First-principles data

According to HSE03, Pb2HfTiO6 [Fm-3m, No. 225] has a theoretical smallest direct gap of 3.415 eV.
At the MACE-MPA-0 (machine-learned potential) level, Ni2AlSb [Pmn2_1, No. 31] (remark: doubtful: it relaxed to a cell whose proportions differ from the given one's by over 8%) shows a formation energy of -0.3 eV per atom.
At the PBE level, berlinite AlPO4 (sheared by +4.5% between the [0001] and [11-20] axes) shows a mean electron effective mass of 0.52 electron masses.
According to r²SCAN, ZrTiN2 [P4/mmm, No. 123] has a bulk modulus of 271 GPa.
Measurements on unstrained BaAg2SnS4 (I222) find a volume of 24.78 Å³/atom (diffraction). According to SevenNet-l3i5 (machine-learned potential), BaAg2SnS4 [I222] (-0.5% biaxial strain in the (001) plane) has a volume of 26 Å³ per atom.
At the PBEsol level, Ta2TiVC4 [C2/m, No. 12] ([010] axis strained uniaxially by -1.2%) shows a lattice constant a of 10.16 Å, a lattice constant b of 3.041 Å, a lattice constant c of 5.341 Å, a density of 10.40 g/cm³, a mean distance to the nearest neighbour of 2.145 Å and a shortest distance from Ta to its first shell of neighbours of 2.183 Å.
At the PBE level, Ti2VMoSi8 [C222, No. 21] (sheared by +2.25% between the [100] and [001] axes) shows a mean distance to the nearest neighbour of 2.509 Å, a shortest distance from V to its first shell of neighbours of 2.527 Å and a longest distance from V to its first shell of neighbours of 2.754 Å.
As measured, InSe (P-6m2) has a band gap of 1.31 eV (4 K, near-band-edge photoluminescence peak). According to rSCAN, epsilon-InSe has a theoretical band gap of 0.7 eV.
According to r²SCAN, Sr2ZrTiO6 [Pmm2, No. 25] (pressurized to 2 GPa) has a volume of 13 Å³ per atom.
At the PET-OMat-S (machine-learned potential) level, ScGa3O6 [Cm, No. 8] ((001) plane strained biaxially by +0.8%) shows a volume of 11 Å³ per atom.
At the SevenNet-0+D3(BJ) (machine-learned potential) level, LiNaTa2O6 [R3] shows a formation energy of -2.7 eV per atom.
At the PBE level, RuAl2 [P-3m1, No. 164] (remark: doubtful: differences from other cells or methods may come from unequal k-meshes, smearings or other settings) shows a lowest optical phonon at the zone centre (negative if imaginary) of 168.6 cm⁻¹.
At the LDA level, a sheet of PbSe shows a mean electron effective mass of 0.11 electron masses.
In the lab, MnO (Fm-3m) shows a band gap of 3.6 eV (298 K). According to PBEsol, MnO [R-3m, No. 166] (remark: doubtful) has a theoretical band gap of 0.9 eV.
According to PBEsol, Cd3SeTe2 [I-4m2, No. 119] (+1.6% biaxial strain in (001), no Poisson relaxation) has a theoretical smallest direct gap of 0.425 eV.
At the HSE06@PBE level, SnSiSe2F2 [Pmn21] (on the lattice of SnSiS2F2) shows a theoretical band gap of 1.3 eV.
According to PBE, VSiC2 [P3m1, No. 156] (FM spin arrangement) has a formation energy of 0.1 eV per atom.
According to RPBE, TaNbP2 [Imm2] has a volume of 16 Å³ per atom.
According to PBE, GeTa3C3Sn [R3m, No. 160] has a volume of 17 Å³ per atom.
At the PBEsol level, Sr2HfZrO6 [P4/mmm, No. 123] shows a mean electron effective mass of 0.49 electron masses.
According to PBE, CoPtPdZn [Pmm2, No. 25] ((100) plane strained biaxially by +2%) has a net magnetic moment of 0.6 μB per atom.
At the r²SCAN level, a 2D form of GeSSe (biaxial in-plane strain ε = -1.6%) (remark: doubtful) shows an electron affinity of 5.4 eV.
According to PBEsol, CdGa2O4 [R3m] (remark: doubtful: the cell is unstable against strain in DFT) has an elastic constant C11 of -399.7 GPa, an elastic constant C12 of 686.2 GPa, an elastic constant C13 of 69.82 GPa, an elastic constant C33 of 232.9 GPa and an elastic constant C44 of -134.1 GPa.
According to GLLB-SC, Ge3Si3N8 [Imm2] (+1% biaxial strain in the (001) plane) has a mean electron effective mass of 0.39 electron masses.
According to PBEsol, Ti3W3Al2C4 [P-3m1, No. 164] has a density of 9.113 g/cm³, a mean distance to the nearest neighbour of 2.215 Å, a lattice constant a of 3.002 Å, a lattice constant c of 18.61 Å and a mean distance from the W site to its first shell of neighbours of 2.141 Å.
Experimentally, TiAl2 (Cmmm) has a = 3.959, b = 12.094, c = 4.032 Å (diffraction, on the paper's own axes). Experimentally, unstrained TiAl2 (I41/amd) has a density of 3.512 g/cm³ (X-ray density). According to PBEsol, TiAl2 [Cmmm, No. 65] ((001) plane strained biaxially by +0.75%) has a lattice constant a of 3.932 Å, a lattice constant b of 12.14 Å, a lattice constant c of 3.950 Å, a density of 3.586 g/cm³, a mean distance to the nearest neighbour of 2.725 Å and a shortest distance from Ti to its first shell of neighbours of 2.729 Å.
According to PBE, GaAlN2 [Pmc21] has a volume of 11 Å³ per atom.
According to PBE, CoPdNi [P3m1, No. 156] ((11-20) plane strained biaxially by -3%) has a lattice constant a of 2.593 Å, a lattice constant c of 6.107 Å, a density of 10.16 g/cm³, a mean distance to the nearest neighbour of 2.451 Å, a shortest distance from Ni to its first shell of neighbours of 2.388 Å and a longest distance from Ni to its first shell of neighbours of 2.711 Å.
According to PBEsol, SrSnO3 [Pm-3m, No. 221] (using the SrTiO3 cell parameters) has a lowest optical phonon at the zone centre (negative if imaginary) of 132.1 cm⁻¹, a mean electronic relative permittivity of 3.956, a long-wavelength refractive index (mean over directions) of 1.989 and a birefringence (extraordinary less ordinary index) of 0.000.
At the PBEsol level, CdMg3S2Se2 [P3m1, No. 156] shows a mean electron effective mass of 0.19 electron masses.
According to HSE06@PBE, In3GaS6 [R3] has a theoretical smallest direct gap of 1.221 eV.
According to r²SCAN, Al2O3 [R3m, No. 160] ((0001) plane strained biaxially by -3%) has a mean electron effective mass of 0.41 electron masses.